First-principles data

perovskite CaSnO3, Bi on the Sn site, 1/8 substitution
functional: LDA
calculated widest gap near the Fermi level: 1.521 eV
calculated gap between filled and empty levels: 0.000 eV
experimental value: undoped CaSnO3 (Pnma): band gap 4.4 eV (powder, diffuse reflectance)

Rb2Pt3S4 in Fmmm, neutral S interstitial, 36-atom cell
functional: r²SCAN+D3(BJ)
calculated widest gap near the Fermi level: 1.457 eV
calculated gap between filled and empty levels: 1.457 eV

InAu7Ge2 in I4/mmm, (100) surface, 8.7 Å film
functional: optPBE-vdW
density of states within about 0.2 eV of the Fermi level: 0.302 states/eV per atom

CaPt2In(10-10) surface in P6_3/mmc, hexagonal, slab thickness = 11.8 Å
functional: PBEsol
surface energy: 1.36 J/m²

NbMo2Se4Te2, W on the Mo site (next to 6 Se) in a sheet, 1/6 substitution
functional: LDA
remark: doubtful: the cells may differ in a second way, such as a distortion that only some of them made, so their differences needn't come from the stated change
density of states within about 0.4 eV of the Fermi level: 0.568 states/eV per atom

Cu2ZnAlGa in Fmm2, orthorhombic
functional: r²SCAN
energy of formation: -0.13 eV per atom

Ga4NPAs2 in P-4m2, tetragonal, neutral N antisite on the P site, 32-atom supercell, referenced to the pure elements
functional: r²SCAN+D4
defect formation energy: 0.90 eV

InAl2P2Sb(11-20) surface in P3m1, trigonal, slab thickness = 6.1 Å
functional: r²SCAN
mean distance to the nearest neighbour: 2.444 Å
distance between the film's outermost nuclei: 5.285 Å
shortest distance between two atoms: 2.320 Å

LiInPb2O6 in R3, rhombohedral, neutral In antisite on the Pb site (site 2 of 2), 30-atom simulation cell
functional: PBEsol
net spin moment of the cell: 1 μB
largest spin moment on one atom: 0.117 μB

CoPd3Ni4(100) surface in I4/mmm, tetragonal, slab thickness = 7.4 Å
functional: PBEsol+DMFT
calculated band gap: 0.00 eV

YSc2Cu in Cmcm, orthorhombic, neutral Sc antisite on the Y site, 32-atom supercell, referenced to the pure elements
functional: HSE06
remark: doubtful: it includes the strain energy of another functional's geometry
defect formation energy: 0.18 eV

CuVO3 in Cm
functional: SevenNet-l3i5 (machine-learned potential)
volume: 16.0 Å³ per atom

ThFe2Ge2 in I4/mmm
functional: r²SCAN
volume: 16.5 Å³ per atom

wolframite-type InVO4 in P2/c, W substituting for V, 1 in 4
functional: PBEsol+SOC
net spin moment of the cell: 0.996 μB
largest spin moment on one atom: 0.365 μB
largest orbital moment on one atom, in size: 0.009 μB

LiCaAs in P4/nmm
functional: LAK
calculated smallest direct gap: 1.665 eV

Ta2Mo2C3(001) surface in C2/m, monoclinic, slab thickness = 15.6 Å
functional: r²SCAN+SOC
surface energy: 2.34 J/m²